DFT results

compound; space group; case; functional; remark; result; experimental value
tetragonal CrFe4; I4/mmm; -; r2SCAN meta-GGA; doubtful; "density 7.708 g/cm³; mean distance to the nearest neighbour 2.482 Å; lattice constant a 2.884 Å; lattice constant c 14.27 Å; mean distance from the Cr site to its 8 nearest neighbours 2.501 Å"; -
tetragonal KHF2; -; -; DFT (PBEsol); -; static dielectric constant 6.4; -
orthorhombic ScInO3; Pmn21; -; HSE06 hybrid DFT; doubtful; hole mass (harmonic mean over directions) 1.780 m_e; -
trigonal BaSi2; -; -; GAM; doubtful; "density of states within about 0.2 eV of the Fermi level 0.517 states/eV per atom; mean Fermi velocity 5.705 10⁵ m/s; Drude plasma energy (mean over directions) 4.912 eV; Drude plasma energy (in the basal plane) 5.555 eV; Drude plasma energy (along c) 3.270 eV; resistivity times mean free path, ρλ (mean over directions) 13.92 10⁻¹⁶ Ω m²"; -
rhombohedral RhSc3S6; R-3; -; vdW-DF2; -; volume 21.3 Å³ per atom; -
cubic Ti3Ir; Fm-3m; -; r2SCAN+SOC; doubtful: the cells may be in different spin or electronic states, so their differences needn't come from the stated change; density of states within about 0.2 eV of the Fermi level 1.488 states/eV per atom; -
rhombohedral ordered In0.5Ga0.5P0.5Sb0.5; R3m; uniaxial ε_[0001] = +3.6%, ε⊥ = 0; DFT (PBEsol); -; "density of states within about 0.2 eV of the Fermi level 0.109 states/eV per atom; energy relative to the unstrained cell 11.50 meV/atom; uniaxial stress, positive in tension 3.610 GPa"; -
hexagonal Ca3SeC3; P-6m2; ε_[0001] = -0.75%, uniaxial; B3LYP; -; calculated band gap 2.44 eV; -
rhombohedral Cd5ZnSSe5; R3; -; HSE06 hybrid DFT; -; volume 27.4 Å³ per atom; -
orthorhombic ordered Sn0.375Ge0.625; Amm2; -; r2SCAN meta-GGA; -; "lattice constant a 4.261 Å; lattice constant b 8.492 Å; lattice constant c 12.10 Å; density 5.455 g/cm³; mean distance to the nearest neighbour 2.559 Å"; -
orthorhombic BiTaO4; Cmc21; -; HISS; -; calculated smallest direct gap 5.015 eV; BiTaO4 (P-1): band gap 2.77 eV (powder, UV-visible diffuse reflectance)
RbVCl3; P63/mmc; -; r2SCAN meta-GGA; not the ground state; volume 26.5 Å³ per atom; volume 25.77 Å³/atom (diffraction)
tetragonal Ag2AuTlTiTe4; P-42m; -; r2SCAN meta-GGA; -; lowest optical phonon at the zone centre (negative if imaginary) 27.61 cm⁻¹; -
Te; Pm-3m; at 4.5 GPa; DFT (PBEsol); -; volume 29.3 Å³ per atom; Te (P3121) at ambient pressure: volume 34.00 Å³/atom (diffraction)
MgCd4O5; I-4; -; DFT (PBEsol); -; bulk modulus 108 GPa; -
tetragonal YZrPt; P4/nmm; -; DFT (PBEsol); without LO-TO splitting; highest zone-center phonon frequency 235 cm⁻¹; -
RhCdAuZn3; I4/mmm; -; HISS; -; calculated band gap 0.00 eV; -
cubic NbV3C4; Pm-3m; -; HSE06 hybrid DFT; -; "density of states within about 0.2 eV of the Fermi level 0.404 states/eV per atom; shear modulus (Hill average) 250.5 GPa; Young's modulus (Hill average) 601.5 GPa; elastic constant C11 712.4 GPa; elastic constant C12 146.0 GPa; elastic constant C44 230.9 GPa"; -
monoclinic Fe2CoNi5; P2/m; -; DFT (PBEsol); -; volume 10.6 Å³ per atom; -
LaIrH6; R-3m; -2.4% biaxial strain in the (11-20) plane; DFT (PBEsol); -; "lowest optical phonon at the zone centre (negative if imaginary) 80.69 cm⁻¹; mean electronic relative permittivity 7.649; long-wavelength refractive index (mean over directions) 2.766"; -
monoclinic Nb2ZnCl6; C2/m; -; r2SCAN+D3(BJ); -; "density 4.159 g/cm³; mean distance to the nearest neighbour 2.438 Å; lattice constant a 13.86 Å; lattice constant b 3.350 Å; lattice constant c 8.459 Å; β of the conventional cell 109.4 °"; -
RbScTe2; P63/mmc; +1.6% biaxial strain in the (0001) plane, other dimensions held; EV93; -; "mean electronic relative permittivity 7.080; long-wavelength refractive index (mean over directions) 2.661"; -
rhombohedral ordered In0.25Ga0.75P0.75As0.25; R3m; -; r2SCAN meta-GGA; -; "density 4.595 g/cm³; mean distance to the nearest neighbour 2.397 Å; lattice constant a 3.971 Å; lattice constant c 39.05 Å; mean distance from the As site to its 4 nearest neighbours 2.443 Å"; -
orthorhombic Li2SiS3; Cmc21; pressurized to 6 GPa; r2SCAN meta-GGA; -; change in volume -11.03 %; -